First-principles data

DFT (PBE) gives trigonal Be2ZnCd3SSe5 (No. 156) a mean atomic volume of 23.7 A^3/atom. DFT (PBEsol) gives PbZnSeTe (R3m) a heat of formation of -0.32 eV per atom. SevenNet-l3i5 (machine-learned potential) gives hexagonal Ta3Co3GeSi2 (No. 174) a mean atomic volume of 13.7 A^3/atom. Measurements on AgCuS (room-temperature orthorhombic (beta), Cmc21) find a band gap of 1.25 eV (powder, 300 K, diffuse reflectance). revTPSS predicts that orthorhombic silver copper sulfide (No. 63) has a calculated energy gap of 0.27 eV. DFT (PBEsol) gives hexagonal Co2Ge (P63/mmc) (at 4.5 GPa) a mean atomic volume of 11.0 A^3/atom. r2SCAN meta-GGA gives tetragonal Cu3Te2 (No. 99) a heat of formation of -0.06 eV per atom. DFT (PBEsol) predicts that rhombohedral Y2ScInN4 (No. 160) (-4.5% biaxial strain in the (0001) plane, other dimensions held) has a lowest optical phonon frequency at Γ (imaginary shown as negative) of 106.6 cm-1. r2SCAN meta-GGA predicts that trigonal In5BN6 (No. 157) has a mean atomic volume of 13.5 A^3/atom. GFN1-xTB (tight binding) gives monoclinic ZrSi5N8 (No. 6) (remark: doubtful) an electron effective mass of 4.71 m0. PET-OMAD-S (machine-learned potential) predicts that WMoN2 (P3m1) has a shear modulus (VRH average) of 188.5 GPa, a VRH-averaged elastic modulus E of 481.1 GPa, an elastic constant C11 of 562.1 GPa, an elastic constant C12 of 233.6 GPa, an elastic constant C13 of 242.3 GPa and an elastic constant C33 of 671.1 GPa. PBE+D3(BJ) predicts that GaNbTe4 (P2/m) has an avg. NN distance at the Te site (3 neighbors) of 2.809 Å. r2SCAN meta-GGA predicts that rhombohedral CdMgC2S6 (No. 148) (+1% biaxial strain in the (0001) plane) has an electron effective mass of 0.55 m0. DFT (PBEsol) gives a 2D sheet of platinum disulfide (+1% biaxial strain in its plane) an ionisation energy of 6.34 eV. SevenNet-0 (machine-learned potential) gives tetragonal Ti2W2Co5Ni (No. 123) a lowest optical phonon frequency at Γ (imaginary shown as negative) of 55.39 cm-1. DFT-LDA predicts that trigonal AuNiPdSn (No. 156) (remark: doubtful) has a DOS within ~0.2 eV of EF of 0.576 states/eV per atom. DFT (PBE) gives InGa2As2P (P3m1) (on the lattice of InAl2As2P) (remark: doubtful: the gap is so narrow that the bands may be crossed or inverted) a calculated energy gap of 0.11 eV.